We ran r2SCAN meta-GGA on Cd4H5F3 [#215] and found that its mass per unit volume is 5.955 g/cm^3, its average nearest-neighbor distance is 2.232 Å, its lattice parameter a is 5.226 Å, its average distance from F to its 4 nearest neighbors is 2.297 Å and its average distance from H to its 4 nearest neighbors is 2.245 Å. We ran DFT (PBE) on a Ta2NbN3(010) slab [#38] (7.3 Å film) and found that its DOS within ~0.2 eV of E_F is 0.528 states/eV per atom. When B incorporated on the Si sublattice (B_{Si}) (site 1 of 2) in SnSi2Ge3 [#31] (1 in 8) is calculated with r2SCAN meta-GGA, the lattice parameter a is 3.946 Å, the cell length b is 12.11 Å, the length of lattice vector c is 5.699 Å, the mean distance between the dopant and its 4 nearest neighbours is 2.142 Å and the lattice volume change on a per-atom basis is -3.537 %. When C incorporated on the B sublattice (C_{B}) (site 2 of 2) in ScNbB4 [#47] (1 in 16) is calculated with DFT (PBE), the DOS within ~0.4 eV of E_F is 0.168 states/eV per atom. We ran DFT (PBEsol) on a SnPb2Si3Ge6(10-10) slab [#157] (18.7 Å film) and found that its surface energy γ is 0.56 J/m^2. When the (001) surface of yttrium niobate (YNbO4) [#13] (7.9 Å film) is calculated with DFT (PBE), the theoretical bandgap is 3.56 eV. In the lab, bulk YNbO4 (C2/c) shows a band gap of 4.4 eV (transmittance). When neutral Zn on the Cd site (Zn_{Cd}) in ZnCdC2O6 [#148] (40-atom cell, from the pure elements) is calculated with MACE-MPA-0 (machine-learned potential), the defect formation enthalpy ΔH_f is -0.05 eV. We ran HSE06@PBE on a sheet of bismuthinite (Bi2S3) [Pnma] (1 layer) and found that its theoretical minimum direct band gap is 2.269 eV. Measurements on Bi2S3 (Pnma) find a smallest direct gap of 1.7 eV (electrodeposited film). When L12 HfRh3 is calculated with DFT (PBE), the DOS within ~0.2 eV of E_F is 0.905 states/eV per atom and the average Fermi velocity is 4.199 10⁵ m/s. We ran DFT (PBE) on the (010) surface of aluminum hydride (AlH3) [#58] (11.0 Å film) (remark: doubtful: it includes the strain energy of another functional's geometry) and found that its surface energy γ is 0.46 J/m^2. When a Mg3ZnO4(11-20) slab [#166] (7.6 Å film) is calculated with r2SCAN+D4 (remark: doubtful: it includes the strain energy of another functional's geometry), the surface energy γ is 2.40 J/m^2. We ran PET-OMat-S (machine-learned potential) on Mg2CuAg3 [R-3m] and found that its cell volume per atom is 18.3 Å³/atom. We ran r2SCAN meta-GGA on the (100) surface of epsilon-HfH2 [I4/mmm] (6.9 Å film) and found that its DOS within ~0.2 eV of E_F is 0.305 states/eV per atom. We ran DFT (PBE) on the (010) surface of Pd4Au3Ag2In3 [Imm2] (12.6 Å film) and found that its average nearest-neighbor distance is 2.837 Å, its slab thickness d between the centres of the outermost atoms is 10.46 Å and its smallest interatomic separation is 2.776 Å. When a CuSi2P3(11-20) slab [#156] (3.8 Å film) is calculated with DFT (PBE), the average nearest-neighbor distance is 2.187 Å, the slab thickness d between the centres of the outermost atoms is 3.018 Å and the smallest interatomic separation is 2.146 Å. We ran MACE-MPA-0 (machine-learned potential) on SrCaAsH [Pmmm] and found that its cell volume per atom is 24.1 Å³/atom. We ran DFT (PBEsol) on α-cristobalite SiO2 [P41212] and found that its cell volume per atom is 14.9 Å³/atom. Experiment gives it a volume of 14.35 Å³/atom (diffraction). We ran r2SCAN meta-GGA on Sc3Ga2N5 [#166] and found that its cell volume per atom is 10.6 Å³/atom. When BaEuO2 [#123] is calculated with DFT (PBE), the net magnetization is 1.75 μ_B/atom. When the (0001) surface of Rh3Si2 [P-3m1] (5.0 Å film) is calculated with DFT (PBE) (remark: doubtful: it includes the strain energy of another functional's geometry), the surface energy γ is 1.64 J/m^2. When HfTiSi2 [#11] is calculated with DFT (PBE), the lattice parameter a is 5.141 Å, the cell length b is 3.713 Å, the length of lattice vector c is 6.750 Å and the conventional unit cell angle β is 90.96 deg. We ran DFT (PBE) on the (100) surface of zirconia (ZrO2) [#29] (8.0 Å film) and found that its theoretical bandgap is 3.71 eV. Measurements on bulk ZrO2 (phase not stated) find a band gap of 5.7 eV (approximate). When a bcc gold(110) slab (4.6 Å film) is calculated with r2SCAN meta-GGA (remark: doubtful: it includes the strain energy of another functional's geometry), the surface energy γ is 0.86 J/m^2. In experiments on Au (Fm-3m), the mean surface energy is 1.41 J/m² (near melting point). We ran DFT-LDA on Bi substituting for Se (site 1 of 2) in epsilon-InSe [P-6m2] (6.25% Bi) and found that its theoretical energy gap between occupied and unoccupied states is 0.000 eV. When a neutral Cl vacancy in rhombohedral CrCl3 [R-3] (32-atom cell, Cl-rich) is calculated with MACE-MPA-0 (machine-learned potential) (remark: doubtful: it includes the strain energy of another functional's geometry), the defect formation enthalpy ΔH_f is 2.36 eV. When Na substituting for K in alpha-KHF2 [I4/mcm] (1 in 8) is calculated with r2SCAN meta-GGA, the lattice parameter a is 5.551 Å, the length of lattice vector c is 6.605 Å, the mean distance between the dopant and its 8 nearest neighbours is 2.536 Å and the lattice volume change on a per-atom basis is -3.458 %. When a neutral C monovacancy (V_{C}) (next to 2 Mo, 1 Nb and 3 Zr) in Zr2NbMoC4 [#12] (32-atom cell, from the pure elements) is calculated with DFT (PBE), the defect formation enthalpy ΔH_f is -0.11 eV. When an α-germanium telluride(11-20) slab [#160] (6.3 Å film) is calculated with RPBE, the surface energy γ is 0.26 J/m^2. When neutral S on the W site (S_{W}) in a sheet of ReMoW2S8 (36-atom cell) is calculated with r2SCAN+SOC, the DOS within ~0.4 eV of E_F is 0.134 states/eV per atom. We ran DFT (PBEsol) on a (010)-oriented film of MgIn2 (about 9 Å thick ({001} on the underlying tetragonal axes), with Ga for the outermost In) and found that its average nearest-neighbor distance is 2.815 Å, its thickness excluding van der Waals radii is 6.133 Å and its distance from a substituted site to the nearest host atom in the film is 2.758 Å. When a MnFeGaAs(001) slab [#4] (14.1 Å film) is calculated with DFT (PBEsol), the average nearest-neighbor distance is 2.372 Å, the slab thickness d between the centres of the outermost atoms is 12.88 Å and the smallest interatomic separation is 2.296 Å. When As incorporated on the Se sublattice (As_{Se}) in Ca2SeTe [#166] (1 in 7) is calculated with DFT (PBE) (remark: doubtful: the moment doesn't fit the electron count, so bands are partly filled on this k-mesh), the net spin magnetic moment per cell is 0.775 μB and the highest spin magnetic moment among all atomic sites is 0.170 μB.